ZrVN2 (P4/mmm) / DFT-LDA (remark: doubtful) / magnetic moment: 0.00 μB per atom
In$_3$As$_2$Sb (P3m1) / DFT (PBEsol) / lowest optical phonon at the zone centre (negative if imaginary): 31.82 cm⁻¹
zinc-blende CdTe (F-43m) / CHGNet 0.3.0 (machine-learned potential) / bulk modulus: 27 GPa; vs experiment: bulk modulus 42.4 GPa (cubic, 298 K)
cubic Laves phase erbium dialuminide / MACE-MPA-0 (machine-learned potential) / longitudinal speed of sound in a polycrystal: 5.078 km/s / transverse speed of sound in a polycrystal: 3.119 km/s / elastic Debye temperature: 377.3 K
BiVO$_3$ (P4mm) / DFT (PBE) / formation energy: -1.65 eV per atom
titanium disulfide (TiS$_2$) (I-42d), P = 1.5 GPa / DFT (PBEsol) / volume: 22.4 Å³ per atom; vs experiment: TiS2 (C2/m) at ambient pressure: volume 39.12 Å³/atom (diffraction)
8H-SiC (P63mc), -3% uniaxial strain along [0001] / r2SCAN meta-GGA / hole mass (harmonic mean over directions): 0.510 m_e / energy relative to the unstrained cell: 17.11 meV/atom / uniaxial stress, positive in tension: -17.91 GPa; vs experiment: unstrained SiC (α, P63mc): hole mass 1 m_e (weighted average)
α-beryllium chloride (Ibam) / GW (G₀W₀@PBE) / computed smallest direct gap: 9.404 eV
IrRhNiAl$_3$ (P4mm) / DFT (PBEsol) / formation energy: -0.90 eV per atom
Zn$_3$Se$_2$Te (Imm2) / DFT-LDA / formation energy: -0.58 eV per atom
beta-magnesium arsenide (P-3m1) / PET-OMAD-S (machine-learned potential) / lowest optical phonon at the zone centre (negative if imaginary): 109.0 cm⁻¹
NbTiCoSi$_2$ (I-4m2) / DFT (PBE) / volume: 14.6 Å³ per atom
Ge$_5$C$_3$ (Pmm2) / GFN1-xTB (tight binding) / volume: 15.1 Å³ per atom
ordered Cs$_{0.5}$Na$_{1.5}$S (C2/m) / DFT (PBEsol) / lowest optical phonon at the zone centre (negative if imaginary): 20.08 cm⁻¹ / mean electronic relative permittivity: 3.701
BaCa$_2$Sb$_2$ (Cmc2$_1$) / DFT (PBEsol) / formation energy: -1.04 eV per atom
NbPtS4, sheet, +4.8% biaxial strain in its plane / DFT (PBE) / work function: 5.57 eV
Sn3GeO4 (C2/m), at 3 GPa / rev-vdW-DF2 / hole mass (harmonic mean over directions): 1.359 m_e
CdSe (P63/mmc) / SevenNet-0 (machine-learned potential) (remark: doubtful: it includes the strain energy of another functional's geometry) / formation energy: -0.44 eV per atom; vs experiment: CdSe (P63mc): formation enthalpy -136 kJ/mol, or -0.7048 eV/atom
NaTl-type LiCd (Fd-3m) / DFT (PBE) (remark: without LO-TO splitting) / highest zone-center phonon: 315 cm⁻¹
ordered Ba$_{0.5}$Sr$_{0.5}$Zr$_{0.5}$Ti$_{0.5}$O$_3$ (Pmm2), +4.5% (001) biaxial strain, out-of-plane dimension fixed / r2SCAN meta-GGA / mean distance to the nearest neighbour: 2.145 Å / longest distance from O to its first shell of neighbours: 2.254 Å
ordered W$_{0.5}$Mo$_{0.5}$O$_3$ (Amm2), shear strain of +2.4% between the [100] and [010] directions / DFT (PBE) / energy relative to the unstrained cell: 1.536 meV/atom / shear stress: 1.398 GPa
MoSn2 (P6222) / SevenNet-l3i5 (machine-learned potential) (remark: doubtful: it relaxed to a cell whose proportions differ from the given one's by over 8%) / lowest optical phonon at the zone centre (negative if imaginary): -89.37 cm⁻¹
antifluorite rubidium telluride / DFT (PBE) / volume: 53.4 Å³ per atom
BaSrHf2O6 (P4/mmm), -1.5% biaxial strain in the (001) plane / DFT (PBEsol) / strain normal to the (001) plane: 0.706 %
ordered Cd$_{0.5}$Hg$_{0.5}$S$_{0.5}$Te$_{0.5}$ (R3m), biaxially strained by +1.5% in the (0001) plane / PET-OMAD-S (machine-learned potential) / lowest optical phonon at the zone centre (negative if imaginary): 22.08 cm⁻¹
LiAg$_2$Ga (Fm-3m) / PET-MAD-S 1.6 (machine-learned potential) / bulk modulus: 74 GPa
vacancy-ordered double perovskite cesium hexachlorostannate (Fm-3m) / PET-OMAD-S (machine-learned potential) / volume: 30.8 Å³ per atom; vs experiment: volume 30.97 Å³/atom (diffraction)
Pb$_2$SnNbO$_6$ (P4/mmm) / DFT-LDA / density of states within about 0.2 eV of the Fermi level: 0.371 states/eV per atom
Sn$_3$Pb$_3$Si$_2$ (P3m1), -1% [1-100] uniaxial strain / DFT (PBE) / lattice constant a: 4.560 Å / lattice constant c: 15.23 Å / density: 6.216 g/cm³ / mean distance to the nearest neighbour: 2.762 Å / shortest distance from Si to its first shell of neighbours: 2.655 Å / longest distance from Si to its first shell of neighbours: 2.780 Å
Sr$_2$GeSi$_2$O$_8$ (P4bm) / r2SCAN meta-GGA (remark: doubtful) / hole mass (harmonic mean over directions): 6.687 m_e
ordered In$_{0.25}$Ga$_{0.75}$Te (P3m1) / PBE+D3(BJ) / computed band gap: 0.19 eV
Cs$_2$RbTaO$_8$ (I-42m), biaxially strained by +1% in the (001) plane / SevenNet-0 (machine-learned potential) / volume: 19.5 Å³ per atom